RuMoSi2 (space group Pmm2, No. 25); AM05 (remark: doubtful: it includes the strain energy of another functional's geometry); energy of mixing from RuSi and MoSi in the P-6m2 structure -38.13 meV/atom
ordered Bi2Te0.5S2.5, nanosheet; GGA-PBE; ionization energy 6.3 eV
GaInO3 (space group P6_3/mmc, No. 194), Cd dopant on a Ga site, 1 in 6; r²SCAN; calculated widest gap near the Fermi level 1.705 eV; calculated gap between filled and empty levels 0.208 eV; vs observed: undoped GaInO3 (β-Ga2O3 type, C2/m): band gap = 3.3 eV (approximate)
PdSe (space group P-3m1, No. 164); GGA-PBEsol; lattice constant a 3.826 Å; lattice constant c 5.634 Å
TaCo2Al (space group P4/mmm), (110) surface, 3.9 Å film; PET-OMat-S (machine-learned potential); surface energy 2.1 J/m2
ordered In0.5Ga1.5O3 (space group Cm, No. 8), N dopant on an O site (site 6 of 6), 1 in 18; HSE06@PBE; calculated widest gap near the Fermi level 3.301 eV; calculated gap between filled and empty levels 3.301 eV; net spin moment of the cell 1 μB; largest spin moment on one atom 0.307 μB; vs observed: In0.5Ga1.5O3 (alloy): band gap = 4.55 eV (PLD film)
CaCuP (space group P63/mmc); GGA-PBE; lattice constant a 4.049 Å; lattice constant c 7.933 Å; density 3.968 g/cm³; mean distance to the nearest neighbour 2.581 Å; shortest distance between two atoms 2.338 Å; vs observed: a = 4.06, c = 7.811 Å (powder XRD)
ordered AlP0.5As0.5 (space group R3m, No. 160), Se dopant on a P site, 1 in 7; r²SCAN (remark: doubtful: it includes the strain energy of another functional's geometry); substitution energy 0.8 eV
ordered TiSe0.5S0.5 (space group Pmm2, No. 25), Br dopant on a S site, under +1.2% of biaxial strain in the (010) plane ({11-20} on the underlying hexagonal axes), 1 in 8; GGA-PBE (remark: doubtful: it includes the strain energy of another functional's geometry); substitution energy 2.3 eV
MgO, (110)-cut slab, about 12 Å thick, with Cu for the outermost Mg; GGA-PBEsol; density of states within about 0.2 eV of the Fermi level 0.369 states/eV per atom; spin polarisation near the Fermi level -35.12 %; largest spin moment on one atom 0.350 μB
Al2In2AsSb3 (space group Amm2, No. 38); GGA-PBE (remark: doubtful: so small a gap may close between the k-points); calculated band gap 0.0 eV
CoCu3 (space group Pmmm); GGA-PBEsol; lattice constant a 2.461 Å; lattice constant b 3.604 Å; lattice constant c 5.041 Å; density 9.267 g/cm³; mean distance to the nearest neighbour 2.461 Å; shortest distance between two atoms 2.461 Å
AlGa2In2P5 (space group Cm, No. 8); GGA-PBE; calculated widest gap near the Fermi level 1.465 eV; calculated gap between filled and empty levels 1.465 eV
Bi2SnZn (11-20) surface (space group R3m, No. 160), 4.7 Å film; GGA-PBE; electron affinity 4.1 eV
CdZnMg8O10 (space group P2/m, No. 10); MACE-MPA-0 (machine-learned potential); bulk modulus 148 GPa
ordered HgTe0.5S0.5 (space group P-4m2, No. 115); HSE06; calculated band gap 0.0 eV
Ga3CuCo (11-20) surface (space group P3m1, No. 156), 4.1 Å film; SevenNet-0 (machine-learned potential); surface energy 0.9 J/m2
WS2 (space group P63/mmc), sheet, 2 layers; LDA; electron affinity 4.2 eV; vs observed: WS2 (R3m): electron affinity = 3.62 eV (film, 1 layer, inverse photoemission with UPS)
IrO2 (space group P42/mnm), Sn substituting for Ir, 1 in 8; GGA-PBEsol; density of states within about 0.4 eV of the Fermi level 0.450 states/eV per atom
SnGeSb2Te2Se3 (space group Cm); PW91 (remark: doubtful: it includes the strain energy of another functional's geometry); formation energy -0.2 eV/atom
Zn3HgCdS5 (11-20) surface (space group R3m, No. 160), 5.9 Å film; GGA-PBEsol; mean distance to the nearest neighbour 2.330 Å; distance between the film's outermost nuclei 4.547 Å; shortest distance between two atoms 2.240 Å
Zn4S3Se (space group P3m1), neutral S-on-Se antisite, 32-atom cell; GGA-PBE; mean outward shift of the defect site's first shell of neighbours -0.081 Å; largest shift of a host atom 0.096 Å
Cd2SSe (space group P3m1), (11-20) surface, 6.4 Å film; HSE06@PBE; calculated band gap 2.6 eV
AlMoB MAB phase (001) surface (space group Cmcm, No. 63), 4.6 Å film; r²SCAN; work function 4.3 eV